DFT results

Calculations on Ti2Ni2InP (R3m) with HSEsol yield a calculated band gap of 0.35 eV.
Calculations on MnCdZn2O4 (P3m1) with PET-OMat-S (machine-learned potential) yield a volume of 14.0 Å³ per atom.
With revTPSS, we obtain for Hf3Nb3C2N4 (C2/m) (C2/m order with 50% unlike pairs) (remark: doubtful: it includes the strain energy of another functional's geometry) an energy of formation of -1.33 eV per atom.
Calculations on Li2NbOsO6 (R3) (+1.2% biaxial strain in the (0001) plane) with DFT-LDA yield a strain normal to the (0001) plane of -1.022 %.
Calculations on NiPtRuSi₆ (P3m1, no. 156) with vdW-DF-C09 yield a volume of 14.9 Å³ per atom.
With r2SCAN meta-GGA, we obtain for cubic PbCsCl₃ (remark: doubtful: it includes the strain energy of another functional's geometry) an energy of formation of -1.77 eV per atom.
With GW (G0W0 from PBE), we obtain for 4H-ZnS a calculated smallest direct gap of 3.124 eV. Measurements on it find a band gap of 3.85 eV (4H).
Calculations on Pb₃Si₅ (P3m1, no. 156) with DFT (PBEsol) yield a density of 6.107 g/cm³, a mean distance to the nearest neighbour of 2.475 Å, a lattice constant a of 3.780 Å, a lattice constant c of 16.75 Å and a mean distance from the Si site to its first shell of neighbours of 2.380 Å.
Calculations on MoWN₂ (P3̄m1, no. 164) with r2SCAN meta-GGA yield a volume of 10.1 Å³ per atom.
With PBE+D3(BJ), we obtain for AlBP2 (P-3m1) (at 8 GPa) a density of states within about 0.2 eV of the Fermi level of 0.279 states/eV per atom.
Calculations on GaZnPS (R3m, no. 160) (ε_biax = -1.5% in the (0001) plane) with HSE06@PBE yield a calculated band gap of 2.55 eV.
With DFT-LDA, we obtain for CoB (Cmcm, no. 63) (uniaxial [100] strain of +1.2%) a volume of 7.5 Å³ per atom. Measurements on unstrained CoB (Pnma) find a volume of 7.86 Å³/atom (diffraction).
Calculations on TiZrO₄ (Cmmm, no. 65) (+2.25% strain along [010], no Poisson relaxation) with DFT (PBEsol) yield a calculated band gap of 2.09 eV. When unstrained TiZrO4 (alloy, Pbcn) is measured, the band gap is 3.65 eV (diffuse reflectance at room temperature).
Calculations on VNbC2 (R-3m) with DFT (PBE) yield a density of states within about 0.4 eV of the Fermi level of 0.455 states/eV per atom.
Calculations on cubic TiSnO₃ (Pm3̄m, no. 221) with DFT-LDA yield a density of 6.144 g/cm³, a mean distance to the nearest neighbour of 2.096 Å, a lattice constant a of 3.871 Å and a mean distance from the Sn site to its 12 nearest neighbours of 2.737 Å.
Calculations on Ti₁₂BCSi₄ (P6̄2m, no. 189) with DFT (PBE) yield a volume of 14.5 Å³ per atom.
Calculations on PdSnCu₂ (P6̄m2, no. 187) (with the lattice vectors of Cu₂SnBi) with DFT (PBE) yield a resistivity times mean free path, ρλ (along c) of 11.50 10⁻¹⁶ Ω m².
With DFT (PBEsol), we obtain for rhombohedral GeTe (ε_biax = -1.5% in the (0001) plane) (remark: doubtful: the gap is so narrow that the bands may be inverted) a mean electron mass of 0.09 electron masses.
Calculations on NiTa₃Si₄ (Pm, no. 6) with r2SCAN meta-GGA (remark: doubtful: it includes the strain energy of another functional's geometry) yield an energy of formation of -0.33 eV per atom.
Calculations on 3C-SiC (F4̄3m, no. 216) (ε_biax = -1% in the (001) plane) with DFT (PBE) yield a volume of 10.4 Å³ per atom. When unstrained SiC (F-43m) is measured, the volume is 10.35 Å³/atom (diffraction).
Calculations on a nanosheet of Sn₃NbS₈ with r2SCAN meta-GGA yield a work function of 5.92 eV.
Calculations on AlGa₂As₃ (Imm2, no. 44) (ε_biax = -1.6% in the (001) plane) with DFT (PBEsol) yield a volume of 22.6 Å³ per atom.
Calculations on Co₂Cs₂O₃ (Pnma, no. 62) with r2SCAN meta-GGA yield a calculated gap between filled and empty bands at the mesh's k-points, which can be wider than the band gap (0 if under 0.1 eV) of 1.25 eV.
Calculations on GeC₃O₈ (C2, no. 5) (+4.5% (001) biaxial strain, out-of-plane dimension fixed) with r2SCAN meta-GGA (remark: doubtful) yield an energy relative to the unstrained cell of 21.10 meV/atom.
Calculations on RhCuAl4 (I422) (+2.4% uniaxial strain along [001]) with revPBE yield a calculated band gap of 0.00 eV.
Calculations on cubic VC with SCAN yield a density of states within about 0.2 eV of the Fermi level of 0.535 states/eV per atom and a mean Fermi velocity of 4.915 10⁵ m/s.
Calculations on Ti₂BaSrO₆ (P4/mmm, no. 123) (+2% (001) biaxial strain, out-of-plane dimension fixed) with PBE0 yield a calculated smallest direct gap of 4.159 eV. Experiment gives Ti2BaSrO6 (alloy, Pm-3m) a smallest direct gap of 3.96 eV (film, optical transmittance).
With DFT (PBEsol), we obtain for Heusler AlFe₂Cr (remark: doubtful) a density of states within about 0.4 eV of the Fermi level of 0.953 states/eV per atom, a spin polarisation near the Fermi level of 60.67 % and a largest spin moment on one atom of 0.897 μB.
With DFT (PBE), we obtain for NbV2Pd5Ni4 (Pmmn) a largest spin moment on one atom of 0.250 μB.
With PET-MAD-S 1.6 (machine-learned potential), we obtain for In₂O₃ (Pbca, no. 61) (ε_biax = +3% in the (001) plane) a volume of 12.9 Å³ per atom. In experiments on unstrained In2O3 (R-3c), the volume is 12.61 Å³/atom (diffraction).
With DFT (PBE), we obtain for Fe₅Mn₃V₄ (P6₃/mmc, no. 194) a lattice constant a of 4.600 Å and a lattice constant c of 15.27 Å.
With DFT (PBE), we obtain for Zn₅Se₄Te (I4̄m2, no. 119) (remark: doubtful: it includes the strain energy of another functional's geometry) an energy of formation of -0.63 eV per atom.